Benchmark for Sr11Sb10 (I4/mmm)

Volume: experiment: 33.36 Å³/atom (130 K, diffraction) | calculated: r2SCAN+rVV10 33.97 Å³/atom